DFT results

| Crystal | Space group | Theory | Remark | Result | experimental value |
|---|---|---|---|---|---|
| MoNb2P4Ta | P-6m2, #187 | MACE-MPA-0 (machine-learned potential) | - | Voigt–Reuss–Hill shear modulus 124.8 GPa; isotropic Young's modulus in the Voigt–Reuss–Hill (VRH) scheme 312.2 GPa; elastic modulus C11 327.1 GPa; elastic modulus C12 127.3 GPa; elastic modulus C13 140.0 GPa; elastic modulus C33 424.0 GPa | - |
| N8Si3Sn3 | Pm, #6 | PET-OMat-S (machine-learned potential) | - | Voigt–Reuss–Hill shear modulus 56.86 GPa; isotropic Young's modulus in the Voigt–Reuss–Hill (VRH) scheme 149.1 GPa; Poisson's ratio (Voigt–Reuss–Hill average) 0.311; Vickers hardness (empirical model) 8.586 GPa; polycrystalline P-wave velocity 6.560 km/s; transverse elastic wave velocity in the polycrystal 3.433 km/s | - |
| cubic BaF2 | Fm-3m | WC | - | Voigt–Reuss–Hill shear modulus 26.13 GPa; isotropic Young's modulus in the Voigt–Reuss–Hill (VRH) scheme 68.60 GPa; elastic modulus C11 95.24 GPa; elastic modulus C12 43.92 GPa; elastic modulus C44 26.45 GPa | shear modulus 25.49 GPa (fluorite, single crystal, 298 K, Hill average of single-crystal constants, ultrasonic pulse), Young's modulus 65.4 GPa (298 K, Hill average of single-crystal elastic constants), C11 88.5 GPa (300 K, ultrasonic pulse-echo), C12 41 GPa (293 K), C44 25.68 GPa (single crystal, 298 K) |
| AlB5N6 | P3m1, #156 | DFT (PBEsol) | - | Voigt–Reuss–Hill shear modulus 261.0 GPa; isotropic Young's modulus in the Voigt–Reuss–Hill (VRH) scheme 620.0 GPa; elastic modulus C11 733.0 GPa; elastic modulus C12 136.7 GPa; elastic modulus C13 81.78 GPa | - |
| Cu | Fm-3m | PET-MAD-S 1.6 (machine-learned potential) | - | Voigt–Reuss–Hill shear modulus 44.25 GPa; isotropic Young's modulus in the Voigt–Reuss–Hill (VRH) scheme 119.4 GPa; elastic modulus C11 164.2 GPa; elastic modulus C12 115.8 GPa; elastic modulus C44 66.26 GPa | shear modulus 48.3 GPa (fcc), Young's modulus 117 GPa (bulk material), C11 168.4 GPa (single crystal, 300 K), C12 122.5 GPa (fcc, single crystal, listed beside 0 K calculations), C44 75 GPa (single crystal, 300 K) |
| AlN3Sc2 | C2/m, #12 | PET-OMAD-S (machine-learned potential) | - | Voigt–Reuss–Hill shear modulus 163.1 GPa; isotropic Young's modulus in the Voigt–Reuss–Hill (VRH) scheme 390.2 GPa; Poisson's ratio (Voigt–Reuss–Hill average) 0.196; polycrystalline P-wave velocity 10.06 km/s; transverse elastic wave velocity in the polycrystal 6.188 km/s; Debye temperature from elastic constants 933.7 K | - |
| anatase (O2Ti) | - | Buckingham (force field) | - | Voigt–Reuss–Hill shear modulus 58.64 GPa; isotropic Young's modulus in the Voigt–Reuss–Hill (VRH) scheme 158.4 GPa; energy relative to the C2/m phase -53.23 meV/atom | O2Ti (rutile, P42/mnm): shear modulus 111 GPa; O2Ti (tetragonal): Young's modulus 283 GPa |
| CrHfMo2 | P2/m, #10 | SevenNet-0 (machine-learned potential) | doubtful: it relaxed to a cell whose proportions differ from the given one's by over 8% | Voigt–Reuss–Hill shear modulus 24.91 GPa; isotropic Young's modulus in the Voigt–Reuss–Hill (VRH) scheme 71.29 GPa; Poisson's ratio (Voigt–Reuss–Hill average) 0.431; polycrystalline P-wave velocity 4.384 km/s; transverse elastic wave velocity in the polycrystal 1.528 km/s; Debye temperature from elastic constants 203.4 K | - |
| CrSe4V | Imma, #74 | MACE-MPA-0 (machine-learned potential) | - | Voigt–Reuss–Hill shear modulus 9.88 GPa; isotropic Young's modulus in the Voigt–Reuss–Hill (VRH) scheme 27.16 GPa | - |
| N5TiZr4 | Immm, #71 | SevenNet-0 (machine-learned potential) | - | Voigt–Reuss–Hill shear modulus 104.0 GPa; isotropic Young's modulus in the Voigt–Reuss–Hill (VRH) scheme 276.1 GPa; Poisson's ratio (Voigt–Reuss–Hill average) 0.327; polycrystalline P-wave velocity 7.729 km/s; transverse elastic wave velocity in the polycrystal 3.917 km/s; Debye temperature from elastic constants 573.7 K | - |
| GaP | R-3m, #166 | DFT (PBE) | - | Voigt–Reuss–Hill shear modulus 46.95 GPa; isotropic Young's modulus in the Voigt–Reuss–Hill (VRH) scheme 113.7 GPa; energy difference ΔE with respect to the zincblende phase 128.9 meV/atom; Poisson's ratio (Voigt–Reuss–Hill average) 0.210; Vickers hardness (empirical model) 7.089 GPa | GaP (F-43m): shear modulus 55.3 GPa (isotropic average of measured elastic constants), Young's modulus 142 GPa; GaP (zincblende, F-43m): Poisson's ratio 0.307, Knoop hardness 964 kgf/mm² |
| BIn4P5 | Cm, #8 | PET-OMAD-S (machine-learned potential) | - | Voigt–Reuss–Hill shear modulus 35.23 GPa; isotropic Young's modulus in the Voigt–Reuss–Hill (VRH) scheme 91.12 GPa; Poisson's ratio (Voigt–Reuss–Hill average) 0.293; Vickers hardness (empirical model) 5.319 GPa; polycrystalline P-wave velocity 5.053 km/s; transverse elastic wave velocity in the polycrystal 2.732 km/s | - |
| AlMoTaW | F-43m, #216 | SevenNet-l3i5 (machine-learned potential) | - | Voigt–Reuss–Hill shear modulus 44.24 GPa; isotropic Young's modulus in the Voigt–Reuss–Hill (VRH) scheme 125.0 GPa; elastic modulus C11 261.2 GPa; elastic modulus C12 225.4 GPa; elastic modulus C44 79.70 GPa; Poisson's ratio (Voigt–Reuss–Hill average) 0.412 | - |
| trigonal Te | P3121, #152 | PET-OMat-S (machine-learned potential) | - | Voigt–Reuss–Hill shear modulus 11.72 GPa; isotropic Young's modulus in the Voigt–Reuss–Hill (VRH) scheme 30.31 GPa; elastic modulus C11 32.34 GPa; elastic modulus C12 15.58 GPa; elastic modulus C13 20.73 GPa; elastic modulus C33 48.94 GPa | shear modulus 16 GPa (trigonal), Young's modulus 41 GPa, C11 32.6 GPa (at room temperature, on a single crystal), C12 9 GPa (single crystal, 293 K, ultrasonic), C13 25 GPa (trigonal, single crystal), C33 72.2 GPa (trigonal, single crystal) |
| GeSi3 | P-4m2, #115 | DFT (PBE) | - | Voigt–Reuss–Hill shear modulus 58.68 GPa; isotropic Young's modulus in the Voigt–Reuss–Hill (VRH) scheme 142.1 GPa; elastic modulus C11 167.7 GPa; elastic modulus C12 26.39 GPa; elastic modulus C13 51.82 GPa | - |
| Pd2Si4TiZr | Pm, #6 | PET-OMAD-S (machine-learned potential) | - | Voigt–Reuss–Hill shear modulus 37.20 GPa; isotropic Young's modulus in the Voigt–Reuss–Hill (VRH) scheme 102.5 GPa; Poisson's ratio (Voigt–Reuss–Hill average) 0.378; polycrystalline P-wave velocity 5.497 km/s; transverse elastic wave velocity in the polycrystal 2.436 km/s; Debye temperature from elastic constants 329.2 K | - |